DFT results

| Formula | Space group | System | Functional | Result | experiment |
|---|---|---|---|---|---|
| CdPt2In | Pmm2 | - | GGA-PBEsol | lowest optical phonon at the zone centre (negative if imaginary) 30.61 cm⁻¹ | - |
| InSb | Cmcm | +3.6% biaxial strain in the (010) plane, other dimensions held | AM05 | calculated band gap 0.00 eV | unstrained InSb (F-43m): band gap 0.16 eV |